Computed values

## SrNiPtGe (P2/m, No. 10), 1 + 1 superlattice
PBEsol+DMFT results
maximum PM-phase persistent d-shell moment: 0.074 μB
instantaneous d-shell moment (maximum over sites): 0.946 μB
quasiparticle mass enhancement factor m*/mb: 1.165

## ordered Hf₀.₅Zr₀.₅B₂ (P6/mmm, No. 191), 2 + 2 superlattice
DFT (r2SCAN) results
average volume per atom: 10.1 Å³/atom

## Fe3CuSb4Te4 (Pm)
DFT (PBEsol) results
remark: not the ground state
calculated band gap: 0.00 eV

## SnPbSb₂O₄Cl₂ (Amm2, No. 38)
DFT (r2SCAN) results
formation energy from the elements: -1.43 eV per atom

## HfZrO4 (Pm), 3 + 3 superlattice
PET-OMat-S+D3(BJ) (machine-learned potential) results
average volume per atom: 11.3 Å³/atom

## BaSrHgSn (P4/mmm), 2 + 2 superlattice
WC results
calculated band gap: 0.00 eV

## LaGaTe₂ (Pmn2₁, No. 31)
LDA+SOC results
average electron effective mass: 0.50 m₀

## TaRuSi (P-6m2)
DFT (PBEsol) results
formation energy from the elements: -0.57 eV per atom

## Sc₃CuPt (P2/m, No. 10), 1 + 1 superlattice
DFT (PBEsol) results
electronic density of states near the Fermi level (within about 0.4 eV): 0.901 states/eV per atom
Hill shear modulus: 38.04 GPa
Hill Young's modulus EH: 100.6 GPa
polycrystalline Poisson's ratio ν (Hill average): 0.323
speed of sound (longitudinal, polycrystalline): 4.664 km s⁻¹
polycrystalline transverse sound velocity: 2.385 km s⁻¹

## Hf₂CrCd (P4/mmm, No. 123)
hybrid DFT (HSE06) results
electronic density of states near the Fermi level (within about 0.4 eV): 0.536 states/eV per atom
maximum zone-centre phonon frequency ω_max of the modelled cell: 247.3 cm-1

## ScHfRuCo (P4mm, No. 99)
PBEsol+DMFT results
maximum PM-phase persistent d-shell moment: 0.234 μB
instantaneous d-shell moment (maximum over sites): 1.452 μB
quasiparticle mass enhancement factor m*/mb: 1.391

## silicon diselenide (I4̄2d, No. 122)
SCAN results
average volume per atom: 26.2 Å³/atom
measured: SiSe2 (Ibam): volume 28.25 Å³/atom (diffraction)

## 3R-molybdenum disulfide
BEEF-vdW results
formation energy from the elements: -0.91 eV per atom
measured: MoS2 (molybdenite, P63/mmc): formation enthalpy -271.8 kJ/mol (298.15 K)

## gallium selenide, two-dimensional crystal, two layers, turned 180°, Se over Se
PBEsol+D3(BJ) results
ionisation energy: 5.35 eV

## ordered MgAgAs₀.₅P₀.₅ (P4mm, No. 99), 1 + 1 superlattice
DFT (PBEsol) results
Hill shear modulus: 31.52 GPa
Hill Young's modulus EH: 83.81 GPa
maximum zone-centre phonon frequency ω_max of the modelled cell: 294.9 cm-1
polycrystalline Poisson's ratio ν (Hill average): 0.329
speed of sound (longitudinal, polycrystalline): 4.661 km s⁻¹
polycrystalline transverse sound velocity: 2.351 km s⁻¹

## Co₂PtPdCuSi (Pmm2, No. 25), 3 + 3 superlattice
DFT (PBEsol) results
mean bond length at the Cu site for 8-fold coordination: 2.407 Å

## AgGa₃P₂Se₂ (P4̄m2, No. 115)
ωB97X results
calculated band gap: 6.08 eV

## KRbInCuCl₆ (R3̄m, No. 166), 2 + 2 superlattice
MACE-MPA-0 (machine-learned potential) results
average volume per atom: 26.7 Å³/atom

## Li₂MnBr₂Cl₂ (Cmmm, No. 65), 1 + 1 superlattice
DFT (r2SCAN) results
remark: doubtful
average electron effective mass: 1.96 m₀

## OsAl₂ (Pnma, No. 62)
hybrid DFT (HSE06) results
average volume per atom: 13.9 Å³/atom

## Ba₂CPNIBr (Cm, No. 8), 1 + 1 superlattice
DD-RSH-CAM results
strong optical absorption onset E_onset at 10 μm⁻¹: 4.708 eV
reflectivity at 589 nm: 10.08 %
n at 589 nm: 1.930
imaginary refractive index (589 nm): 0.000
n at 193 nm: 2.045
imaginary refractive index (193 nm): 0.817

## KAlSb (C2/m)
hybrid DFT (HSE06) results
direction-averaged hole mass mh (harmonic mean): 0.449 m₀

## BaPt₂CuAgAu (Cccm, No. 66), 1 + 1 superlattice
r²SCAN+rVV10 results
electronic density of states near the Fermi level (within about 0.4 eV): 0.353 states/eV per atom

## Mn₂FeNi (Cmmm, No. 65)
DFT (r2SCAN) results
electronic density of states near the Fermi level (within about 0.4 eV): 1.253 states/eV per atom
spin polarization near the Fermi level: 6.50 %
maximum atom-resolved spin moment: 2.885 μB

## Zr₄Co₄NiPd (Pmmn, No. 59), 2 + 2 superlattice
EAM (force field) results
average volume per atom: 15.9 Å³/atom

## CoNiInSb (Pmn2₁, No. 31)
vdW-DF-C09 results
electronic density of states near the Fermi level (within about 0.4 eV): 0.772 states/eV per atom

## BaSiGe (P2/c, No. 13), 2 + 2 superlattice
DFT (PBEsol) results
reflectivity at 589 nm: 47.61 %
n at 589 nm: 3.713
imaginary refractive index (589 nm): 2.477
n at 193 nm: 0.722
imaginary refractive index (193 nm): 2.099

## hexagonal hafnium diboride
PET-OMat-S (machine-learned potential) results
bulk modulus B: 239 GPa
measured: bulk modulus 282 GPa (powder, radial X-ray diffraction under pressure)

## LiIr₂Si (Fm3̄m, No. 225)
r²SCAN+rVV10 results
average volume per atom: 11.9 Å³/atom

## AgCu (Cmmm)
WC results
formation energy from the elements: 0.08 eV per atom

## Cs₂PdBiSb (Amm2, No. 38), 1 + 1 superlattice
DFT (PBEsol) results
formation energy from the elements: -0.45 eV per atom

## Li₂AgAuP₄ (P1, No. 1), 1 + 1 superlattice
MACE-MPA-0 (machine-learned potential) results
Hill shear modulus: 17.05 GPa
Hill Young's modulus EH: 45.94 GPa
maximum zone-centre phonon frequency ω_max of the modelled cell: 361.5 cm-1
polycrystalline Poisson's ratio ν (Hill average): 0.347
speed of sound (longitudinal, polycrystalline): 3.770 km s⁻¹
polycrystalline transverse sound velocity: 1.823 km s⁻¹